Computed values

diamond (carbon) | WC | theoretical band gap 4.16 eV; vs observed: band gap = 5.33 eV (diamond, 298 K)
rhombohedral bismuth oxyfluoride (space group R-3m), (0001) plane strained biaxially by -2.4% | PBEsol | lowest optical phonon at the zone centre (negative if imaginary) 69.33 cm⁻¹ | mean electronic relative permittivity 4.759 | long-wavelength refractive index (mean over directions) 2.182 | birefringence (extraordinary less ordinary index) -0.172; vs observed: unstrained BiOF (zavaritskite, P4/nmm): refractive index = 2.213 (at 589 nm)
trigonal Hf2S2TeSe (space group P3m1) | r2SCAN | theoretical band gap 0.00 eV
tetragonal CaPbSn2Se6 (space group P4/mmm) | r2SCAN | density of states within about 0.2 eV of the Fermi level 0.405 states/eV per atom
orthorhombic CuGaSTe (space group I2_12_12_1) | PET-OMAD-S (machine-learned potential) | volume 22.3 Å³/atom
trigonal Ga4PAs3 (space group P3m1) | LDA | theoretical smallest direct gap 0.662 eV; vs observed: Ga4PAs3 (alloy, F-43m): band gap = 1.72 eV (film, photoluminescence)
trigonal GaAlNSb (space group P3m1) | PBEsol (remark: doubtful: the cell is unstable against strain in DFT) | elastic constant C11 159.8 GPa | elastic constant C12 85.01 GPa | elastic constant C13 16.63 GPa | elastic constant C33 73.97 GPa | elastic constant C44 -47.90 GPa
tetragonal Ti2Nb2Co5Ni (space group P4/mmm) | PBE | lattice constant a 3.049 Å | lattice constant c 14.24 Å | density 7.965 g/cm³ | mean distance to the nearest neighbour 2.556 Å | shortest distance from Nb to its first shell of neighbours 2.545 Å | longest distance from Nb to its first shell of neighbours 2.686 Å
InBPAs (space group R3m), at 2.5 GPa | PBE+D3(BJ) | volume 17.0 Å³/atom
rhombohedral SiGe (space group R3m), (0001) plane strained biaxially by +0.5% | PBEsol | lowest optical phonon at the zone centre (negative if imaginary) 83.44 cm⁻¹
In2PSb (space group P-4m2) | r2SCAN (remark: without LO-TO splitting) | top optical phonon 279 cm-1
orthorhombic Fe2CoPd2Ni (space group Amm2) | EAM (force field) | shear modulus (Hill average) 50.87 GPa | Young's modulus (Hill average) 138.0 GPa | Poisson's ratio (Hill average) 0.357 | longitudinal speed of sound in a polycrystal 4.865 km/s | transverse speed of sound in a polycrystal 2.296 km/s | elastic Debye temperature 329.9 K